DFT results

Formula  Space group  Case  Functional  Remark  Result  experiment
BaPtAuBi2  -  (100) film, approximately 10 Å thick, indexed in the ordered unit cell, with P on the outermost Bi sites  DFT-HSE06  -  calculated energy band gap 0.00 eV  -
ordered Cs0.5K0.5HBr2  I422  -  DFT-HSE06  -  ΔH_mix relative to KHBr2 (I4/mcm) and CsHBr2 (I4/mcm) 11.94 meV/atom  -
ZrMnPt2(100) surface  I4/mmm  12.0 Å slab  DFT-PBEsol  -  calculated energy band gap 0.00 eV  -
Cs2GeAs2  Ibam  Ba substituting for Cs, 12.5% Ba  DFT-HSE06  doubtful: a hybrid seldom loses a moment, so this one has probably kept a false state from its start  calculated largest energy gap near the Fermi level 1.180 eV; calculated energy gap between occupied and unoccupied states 0.000 eV; net magnetic moment of the simulation cell (spin only) 0.000 Bohr magnetons; maximum atom-resolved spin moment 0.000 Bohr magnetons  -
delafossite ScCuO2  R-3m  Rh substituting for Sc, 1 in 7  WC  -  calculated largest energy gap near the Fermi level 1.760 eV; calculated energy gap between occupied and unoccupied states 1.760 eV  undoped ScCuO2 (3-layer polytype, R-3m): optical gap = 3.88 eV (powder, UV-vis absorption spectra)
La4HfTi2O12  R-3  -  DFT-r2SCAN  doubtful  electron band mass 1.86 mₑ  -
SrAu3(11-20) surface  R-3m  9.3 Å slab  DFT-HSE06  -  calculated energy band gap 0.00 eV  -
ordered TiGe0.5Si1.5  Pmm2  -  rev-vdW-DF2  doubtful: it includes the strain energy of another functional's geometry  formation enthalpy -0.35 eV/atom  -
Ti3Ir2NiIn2Al(010) surface  Amm2  19.0 Å slab  DFT-r2SCAN  -  mean distance to the closest neighbouring atom 2.548 angstrom; extent of the slab's atomic coordinates along the surface normal 17.01 angstrom; minimum interatomic distance 2.352 angstrom  -
Co5Sb4  I4/m  -  SOGGA  -  calculated energy band gap 0.00 eV  -
LaPt2PdSi2  C2/m  gold on the platinum site (Au_Pt), substituted fraction x = 1/8  DFT-HSE06  -  density of states within about 0.4 eV of the Fermi energy 0.358 states/eV per atom  -
Ir2Rh7  P-31m  iron on the iridium site (Fe_Ir), substituted fraction x = 1/6  DFT-r2SCAN  -  substitution energy E_sub -0.15 eV  -